compound	symmetry	experiment	functional	bulk modulus [GPa]
YAgTe2	P-3m1	-	PET-OMAD-S+D3(BJ) (machine-learned potential)	61
Ag1 As1 Mg1 S4	I-4	-	MACE-MPA-0 (machine-learned potential)	24
Cu2 In1 Mg1 Zr8	I4/mmm	-	PET-OMat-S (machine-learned potential)	81
Cd1 Hg2 S2 Se1 Te1 Zn1	Pm	-	Stillinger-Weber (force field)	62
Ag2 Si1 Te3	Imm2	-	PET-OMat-S (machine-learned potential)	39
GaAl3As3Bi	R3m	-	PET-OMAD-S (machine-learned potential)	57
N1 Pd1 V3	Pm-3m	-	PET-OMAD-S (machine-learned potential)	232
zircon-type calcium chromate	-	bulk modulus = 103.7 GPa (powder, energy-dispersive X-ray diffraction in a diamond anvil cell)	DFT (PBEsol)	78
Ba3 S2 Te1	P-3m1	-	DFT (PBEsol)	41
Ag1 Au1 In1 Mg1	F-43m	-	MACE-MPA-0 (machine-learned potential)	70
Sr2AgO4	I4/mmm	-	HISS	124
Ga2 Li2 Se3 Te1	C2	-	DFT (PBEsol)	36
Mo4CuGa	I422	-	DFT (PBEsol)	227
Hg1 Mg3 S1 Se3	Amm2	-	MACE-MPA-0 (machine-learned potential)	47
Al1 Pt1 Sn1	F-43m	-	HSE06 hybrid DFT	133
Hg2 Se1 Te3 Zn2	P-4m2	-	DFT-LDA	54
Cu1 Rh1 W2	Pmm2	-	PET-OMat-S (machine-learned potential)	245
Cd4 Hg1 Te5	R3m	-	PET-MAD-S 1.6+D3(BJ) (machine-learned potential)	40
NaBaCaAgBr6	R3	-	PET-OMat-S (machine-learned potential)	20
Co2 Fe3 Zr1	Imm2	-	MACE-MPA-0 (machine-learned potential)	174
Ag1 As1 Ca1 Sr1	F-43m	-	MACE-MPA-0 (machine-learned potential)	32
Ba1 N2 Zr1	I-42d	-	DFT (PBEsol)	86
TaW2Nb	F-43m	-	DFT-LDA	269
In1 Se3	P1	-	rVV10	22